DFT results

formula; space group; system; theory; remark; result; experiment
ordered Sb₂Se₁.₅Te₁.₅; -; atomically thin sheet; HSE06@PBE; -; ionization potential 5.2 eV; -
InFeCrO4; R3m; -; PBE; -; net spin moment 1.1 Bohr magnetons per atom; -
MoSi4C5; P3m1; +2.4% uniaxial strain along [11-20], other dimensions held; PBE; -; electronic DOS in a window of about ±0.2 eV centered on the Fermi energy 0.150 states/eV per atom; -
O3-ScNaO₂; R3̄m, no. 166; under uniaxial strain of +2.4% in the [0001] direction, other dimensions fixed; PBE; -; "average distance from each atom to its closest neighbor 2.239 Å; shortest O–X distance (X in the first shell) 2.155 Å; first-shell O bond distance (max.) 2.155 Å"; -
TiZrBa₂O₆; Pmm2, no. 25; -; MACE-MPA-0 (machine-learned potential); -; formation energy from the elements -3.3 eV atom⁻¹; -
magnesium monoxide (MgO); P6₃mc, no. 186; -; rigid-ion Morse (force field); -; "shear modulus (VRH average) 30.59 GPa; Hill-averaged Young's modulus 84.66 GPa; c11 165.8 GPa; c12 115.6 GPa; c13 87.58 GPa; c33 181.2 GPa"; "MgO (Fm-3m): shear modulus 131 GPa; MgO (cubic, Fm-3m): Young's modulus 320 GPa"
LuYAl2O6; R32; +2% biaxial strain in the (0001) plane; PBE; -; V/N 11 Å^3/atom; -
B2NAs; C2/m; -; rVV10; -; "crystal density 4.055 g/cm3; average distance from each atom to its closest neighbor 1.641 Å; a-axis lattice constant 13.25 Å; unit-cell parameter b 2.649 Å; lattice constant c 5.384 Å; β (conventional cell) 106.6 °"; -
Ag; Im-3m; -; PET-OMat-S (machine-learned potential); -; V/N 18 Å^3/atom; Ag (Fm-3m): volume 16.87 Å³/atom (diffraction)
Hf5ZrN6; P2/m; +1% uniaxial strain along [010]; PBEsol; -; "electronic DOS in a window of about ±0.4 eV centered on the Fermi energy 0.299 states/eV per atom; elastic strain energy 1.285 meV/atom; applied uniaxial stress (σ > 0 for tension) 3.572 GPa"; -
GaAuSr₂O₄; P4/mmm, no. 123; fixed Ca₂AuGaO₄ cell; PBE; -; "average distance from each atom to its closest neighbor 2.210 Å; average distance from the Sr site to its 8 nearest neighbors 2.617 Å"; -
ordered Hf₀.₂₅Zr₀.₇₅Se₂; I4̄2m, no. 121; -; MACE-MPA-0 (machine-learned potential); -; V/N 25 Å^3/atom; -
zirconium(IV) silicate (ZrSiO₄); Cmmm, no. 65; -; PET-OMAD-S (machine-learned potential); -; V/N 10 Å^3/atom; ZrSiO4 (I41/amd): volume 10.97 Å³/atom (diffraction)
InGa₂N₃; P3̄m1, no. 164; uniaxially strained by -1% along [112̄0]; GFN1-xTB (tight binding); -; "elastic strain energy 0.594 meV/atom; applied uniaxial stress (σ > 0 for tension) -1.612 GPa"; -
Sn₂GeSiO₈; Cmm2, no. 35; -; revTPSS; doubtful: it includes the strain energy of another functional's geometry; formation energy from the elements -1.9 eV atom⁻¹; -
empressite (AgTe); -; -; PW91; doubtful: it includes the strain energy of another functional's geometry; formation energy from the elements 0.0 eV atom⁻¹; -
Re₂Hf; P6₃/mmc, no. 194; +1.5% biaxial strain parallel to (0001); SevenNet-l3i5 (machine-learned potential); without LO-TO splitting; highest-frequency Γ mode without LO–TO splitting 259 1/cm; -
ordered Sn₀.₂₅Ge₀.₇₅Se; -; atomically thin sheet, biaxial in-plane strain ε = -1.6%; PBE; -; computed band-gap energy 0.8 eV; -
Ta2O5; Cm; -; HSE06@PBE; -; computed E_g^dir 5.082 eV; Ta2O5 (Amm2): band gap 4.0 eV (powder, diffuse reflectance)
In6Ga2Se5S3; P3m1; +3% uniaxial strain along [1-100]; PBE+D3(BJ); doubtful: the gap is so narrow that the bands may be inverted; orientationally averaged effective hole mass (harmonic average) 0.111 m_e; -
vanadium aluminium carbide MAX phase; P6₃/mmc, no. 194; uniaxially strained by +2.4% along [112̄0]; PBEsol; -; "electronic DOS in a window of about ±0.2 eV centered on the Fermi energy 0.567 states/eV per atom; elastic strain energy 6.181 meV/atom; applied uniaxial stress (σ > 0 for tension) 7.201 GPa"; -
ordered Ge₀.₇₅Si₀.₂₅; P3m1, no. 156; uniaxially strained by -1% along [0001]; HSE06; -; computed E_g^dir 0.540 eV; -
Mo₂S₂SeTe; P3m1, no. 156; -; r2SCAN+rVV10; -; computed band-gap energy 0.0 eV; -
Sc3Y2N5; Immm; -; PBEsol; -; V/N 12 Å^3/atom; -